Calculated properties

GaN4PZn2 (#82) by hybrid DFT (HSE06) -> calculated band gap 3.89 eV
Co2Mg (#227), moments aligned ↑↑↓↓ by EV93 -> net moment 0.00 μB/atom
CuFeIr6 (#123), -1.2% strain applied along the [110] axis by rVV10 -> density of states within about 0.2 eV of the Fermi level 1.407 states/eV per atom, spin polarisation near the Fermi level 17.50 %, largest spin moment on one atom 2.444 μB, energy relative to the unstrained cell 2.373 meV/atom, uniaxial stress, positive in tension -4.478 GPa
rock-salt barium monoxide (#225) by PET-OMat-S (machine-learned potential) -> bulk modulus 68 GPa; vs expt.: bulk modulus = 74.06 GPa (298 K, isothermal)
Bi6S2Se4Te3 (#2) by r²SCAN+D3(BJ) -> hole mass (harmonic mean over directions) 0.441 m_e, energy relative to the Cm order 0.177 meV/atom
tetragonal BaTiO3 (P4mm), +1.8% shear strain between [100] and [001] by rigid-ion Morse (force field) (remark: doubtful) -> energy relative to the unstrained cell 1.694 meV/atom, shear stress 2.351 GPa
CoCu5 (#12) by MACE-MPA-0 (machine-learned potential) -> energy of formation 0.11 eV/atom
Ti2Cu3Ag3 (Pmm2) by EAM (force field) -> volume 15.7 Å³/atom
AuNiSi2Zr (#119) by hybrid DFT (HSE06) -> lowest optical phonon at the zone centre (negative if imaginary) 54.32 cm⁻¹
CrN4V2W (#65) by DFT-PBEsol -> energy of formation -0.69 eV/atom
Ti2PtNiSi2 (R3m), -1.2% uniaxial strain along [11-20] by hybrid DFT (HSE06) -> onset of strong absorption (10 per μm) 1.966 eV, reflectance at 589 nm 50.58 %, refractive index at 589 nm 5.744, extinction coefficient at 589 nm 1.003, refractive index at 193 nm 1.875, extinction coefficient at 193 nm 2.213
AgLa2Tb (#139) by MACE-MPA-0 (machine-learned potential) -> elastic constant C44 26.86 GPa, Poisson's ratio (Hill average) 0.261, longitudinal speed of sound in a polycrystal 2.990 km/s, transverse speed of sound in a polycrystal 1.700 km/s, elastic Debye temperature 179.4 K
Mg4CuPdGe2 (P-6m2), +1% uniaxial strain along [1-100] by DFT (r2SCAN) -> calculated band gap 0.00 eV
Au3Pd4 (#139) by PET-OMat-S (machine-learned potential) -> energy of formation -0.05 eV/atom
Au2Ba3P4Zn2 (#164) by optB88-vdW (remark: doubtful: it includes the strain energy of another functional's geometry) -> energy of formation -0.86 eV/atom
Ag (Fm-3m) by DFT-PBEsol -> volume 16.6 Å³/atom; vs expt.: volume = 17.05 Å³/atom (293 K, diffraction)
Rh3ReAs4 (Pm) by DFT (LDA) -> density of states within about 0.2 eV of the Fermi level 0.550 states/eV per atom
InPbTe2 (#123) by SevenNet-0 (machine-learned potential) -> lowest optical phonon at the zone centre (negative if imaginary) 29.93 cm⁻¹
pyrochlore calcium pyrotantalate, -0.5% strain applied along the [110] axis by PET-OMAD-S (machine-learned potential) -> energy relative to the unstrained cell 0.255 meV/atom, uniaxial stress, positive in tension -1.262 GPa
AuPSe2 (#6) by PBEsol+D3 -> density of states within about 0.2 eV of the Fermi level 0.137 states/eV per atom
cobalt carbodiimide (#194) by DFT (r2SCAN) -> density of states within about 0.4 eV of the Fermi level 0.327 states/eV per atom
plutonium (#139) by AM05 -> net moment 0.00 μB/atom
Au4Ni3 (#139) by DFT-PBEsol -> volume 14.2 Å³/atom
CuGeSr (#194) by DFT-PBEsol -> volume 22.8 Å³/atom